formula, space group, functional, remark, result, experiment
cubic NiO, Fm-3m, PBE0, -, lattice parameter along the a axis 4.175 Å, a = 4.17 Å (powder XRD)
ZnAs, Pbca, hybrid DFT (HSE06), -, cell volume per atom 19.6 Å³/atom, "volume = 19.49 Å³/atom (300 K, diffraction)"
cubic Laves phase CeAl2, -, RPBE, -, spin moment per Ce atom 0.80 μ_B, ordered moment = 0.53 μB (for Ce)
AlB2-type MnB2, P6/mmm, DFT (PBEsol), -, spin moment per Mn atom 2.06 μ_B, "ordered moment = 2.6 μB (for Mn, 77 K)"
monoclinic BiMnO3, C2/c, RPBE, -, magnetic moment per atom 0.80 Bohr magnetons per atom, "saturation moment per atom = 0.72 μB (monoclinic distorted perovskite, ceramic, 5 K, magnetometry)"
TlCr5Se8, C2/m, vdW-DF2, -, cell volume per atom 24.0 Å³/atom, volume = 20.76 Å³/atom (diffraction)
cubic Cs2NaFeCl6, -, rVV10, without LO-TO splitting, top zone-centre optical mode 282 cm^-1, "highest zone-centre phonon = 299.7 cm⁻¹ (single crystal, 110 K, polarised Raman scattering)"
stannite Cu2ZnGeSe4, I-42m, optB86b-vdW, -, lattice parameter along the a axis 5.611 Å; unit cell dimension c 11.238 Å, "a = 5.606 Å (reported as stannite, Cu/Zn disorder likely, X-ray diffraction)"